The (001) surface of ZrTiO4 (space group I41/a) (5.2 Å film) was studied in GGA-PBEsol, where its E_vac − E_VBM equals 7.42 eV.
Within HSE06@PBE, the (010) surface of α-SnS (space group Pnma) (4.0 Å film) is found to have an E_vac − E_VBM of 5.53 eV. When SnS (Pnma) is measured, the ionisation energy is 4.71 eV (single crystal, 300 K, XPS).
Within DFT-LDA, a nanosheet of orthorhombic GeS (2 layers) is found to have an E_vac − E_VBM of 4.80 eV. When GeS (orthorhombic (GeS-type, Pnma)) is measured, the ionisation energy is 5.7 eV (photoemission).
The (11-20) surface of Ga3PAsSb (space group P3m1) (4.1 Å film) was studied in DFT-LDA, where its E_vac − E_VBM equals 5.40 eV.
the A-type Gd2O3(0001) surface (11.7 Å film) was studied in GGA-PBEsol, where its E_vac − E_VBM equals 5.85 eV.
The (110) surface of galena (PbS) (space group Fm-3m) (14.6 Å film) was studied in HSE06 hybrid DFT, where its E_vac − E_VBM equals 4.46 eV. Experiment gives PbS (Fm-3m) an ionisation energy of 5 eV (photoemission threshold).
Within DFT-LDA, the (100) surface of orthorhombic CaZrO3 (space group Pnma) (8.7 Å film) is found to have an E_vac − E_VBM of 6.12 eV.
Within HSE06 hybrid DFT, a (001) surface slab of Sc2InN3 (about 10 Å thick ({110} on the underlying cubic axes), with Al for the outermost Sc) is found to have an E_vac − E_VBM of 5.46 eV.
Within GGA-PBEsol, the Ge2Si(11-20) surface (space group P3m1) (5.9 Å film, hydrogen-capped) is found to have an E_vac − E_VBM of 4.64 eV.
Within GGA-PBEsol, the HfOTe(11-20) surface (space group P3m1) (7.1 Å film) is found to have an E_vac − E_VBM of 5.70 eV.
The (11-20) surface of La2ScAlO6 (space group R-3) (8.3 Å film) was studied in GGA-PBE, where its E_vac − E_VBM equals 5.72 eV.
Within r2SCAN meta-GGA, a sheet of BiSbSeTe2 (space group Pm) (2 layers) (remark: doubtful) is found to have an E_vac − E_VBM of 4.92 eV.
A nanosheet of ZnGeBr6 (space group R3) (5 layers) was studied in PBE+D3(BJ) (remark: doubtful), where its E_vac − E_VBM equals 6.90 eV.
the cubic Mg2Ge(111) surface (18.4 Å film) was studied in HSE06+D3(BJ), where its E_vac − E_VBM equals 3.48 eV.
Within HSE06@PBE, the ordered Mg0.25Cd0.75S(010) surface (space group P2_1/m) (7.6 Å film) is found to have an E_vac − E_VBM of 5.81 eV.
A nanosheet of orthorhombic GeSe (1 layer) was studied in DFT-LDA, where its E_vac − E_VBM equals 4.40 eV. Experimentally, GeSe (orthorhombic (GeS-type, Pnma)) has an ionisation energy of 5.47 eV (photoemission).
Within PBE+D3(BJ), the wurtzite CdTe(11-20) surface (space group P6_3mc) (4.7 Å film) is found to have an E_vac − E_VBM of 5.57 eV. In the lab, CdTe (F-43m) shows an ionisation energy of 5.7 eV.
Within GGA-PBE, the chalcopyrite AgGaS2(110) surface (6.1 Å film) is found to have an E_vac − E_VBM of 6.00 eV.
Within rev-vdW-DF2, a nanosheet of ordered GeS0.5Se0.5 (space group P2_1/m) (1 layer) is found to have an E_vac − E_VBM of 4.80 eV. When GeS0.5Se0.5 (alloy, Pnma) is measured, the ionisation energy is 5.6 eV (XPS).
Within GGA-PBEsol, the (001) surface of rock-salt PbTe (space group Fm-3m) (19.3 Å film) is found to have an E_vac − E_VBM of 4.64 eV. Measurements on PbTe (Fm-3m) find an ionisation energy of 4.9 eV (photoemission threshold).
Within r2SCAN meta-GGA, the (100) surface of In4AlAs5 (space group I-4m2) (4.3 Å film) is found to have an E_vac − E_VBM of 5.35 eV.
A nanosheet of InTe was studied in HSE06@PBE, where its E_vac − E_VBM equals 5.80 eV.
A nanosheet of WMoSeSTe2 was studied in GGA-PBE (remark: doubtful), where its E_vac − E_VBM equals 5.58 eV.
Within GGA-PBEsol, the cubic InN(110) surface (5.3 Å film) is found to have an E_vac − E_VBM of 5.25 eV.
the zinc-blende AlAs(110) surface (space group F-43m) (10.0 Å film) was studied in PBE+D3, where its E_vac − E_VBM equals 5.32 eV. In the lab, AlAs (F-43m) shows an ionisation energy of 6 eV.
Within HSE06@PBE, a sheet of Hf3S4Se2 (space group C2/m) (2 layers) is found to have an E_vac − E_VBM of 6.34 eV.
Within GGA-PBEsol, the Li2TiO3(010) surface (space group Immm) (3.9 Å film) is found to have an E_vac − E_VBM of 6.05 eV.
Within PBEsol+D3(BJ), the BiSeCl(010) surface (space group Pnma) (4.2 Å film) is found to have an E_vac − E_VBM of 5.49 eV.
Within GGA-PBE, the GeSi2N4(010) surface (space group P2_1/m) (7.4 Å film) is found to have an E_vac − E_VBM of 5.84 eV.
Within GGA-PBE, the ZrO2(100) surface (space group P4_2/nmc) (5.4 Å film) is found to have an E_vac − E_VBM of 4.69 eV.
Within r2SCAN meta-GGA, the rock-salt LiBr(001) surface (space group Fm-3m) (16.5 Å film) is found to have an E_vac − E_VBM of 6.92 eV.
Within HSE06@PBE, the ordered Sr0.5Ca0.5F2(11-20) surface (space group R-3m) (7.9 Å film) is found to have an E_vac − E_VBM of 8.46 eV.